Computed values

PBE predicts that YMnBi2 (#139) (+3% biaxial strain in the (100) plane) has a magnetic moment of 1.0 μB/atom. PBEsol gives TiAg (#221) a bulk modulus of 125 GPa. Experiment gives NiTiO3 (R-3) a formation enthalpy of -287.35 kcal/mol (298 K). revPBE predicts that LiNbO3-type NiTiO3 (remark: doubtful: it includes the strain energy of another functional's geometry) has a formation energy of -2.1 eV/atom. When CdS (F-43m) is measured, the volume is 24.81 Å³/atom (diffraction). SevenNet-l3i5+D3(BJ) (machine-learned potential) gives rock-salt CdS a volume of 20 Å³/atom. r2SCAN predicts that PtPdSi2 (Pmn21) (+1.5% uniaxial strain along [010]) has a lattice constant a of 3.523 Å, a lattice constant b of 5.667 Å, a lattice constant c of 6.021 Å, a density of 9.881 g/cm³, a mean distance to the nearest neighbour of 2.433 Å and a shortest distance from Si to its first shell of neighbours of 2.423 Å. rigid-ion Morse (force field) predicts that ordered Ge0.5Si0.5O2 (#65) (-2.4% uniaxial strain along [001]) has an energy relative to the unstrained cell of 7.261 meV/atom and a uniaxial stress, positive in tension of -11.19 GPa. PBE gives TaW6 (#69) a volume of 16 Å³/atom. PBEsol predicts that Mg2CdZnO4 (#123) has a volume of 11 Å³/atom. LDA predicts that NaAuSe (#129) (remark: without LO-TO splitting) has a highest zone-center phonon of 220 cm-1. PBE predicts that InSe (Fm-3m) (on the lattice of InTe) has a density of states within about 0.2 eV of the Fermi level of 0.652 states/eV per atom, a mean Fermi velocity of 6.501 10⁵ m/s, an elastic constant C11 of 3.70 GPa, an elastic constant C12 of 25.02 GPa and an elastic constant C44 of 16.46 GPa. HSE06@PBE gives WMo3S3Te5 (#6) (-1.6% biaxial strain in the (001) plane) a theoretical band gap of 1.2 eV. PBE predicts that a two-dimensional crystal of YCl3 (+1.5% biaxial strain in its plane) has a mean distance to the nearest neighbour of 2.665 Å, a height between the outermost atoms of 2.988 Å, a shortest distance from Cl to its first shell of neighbours of 2.665 Å and a longest distance from Cl to its first shell of neighbours of 2.665 Å.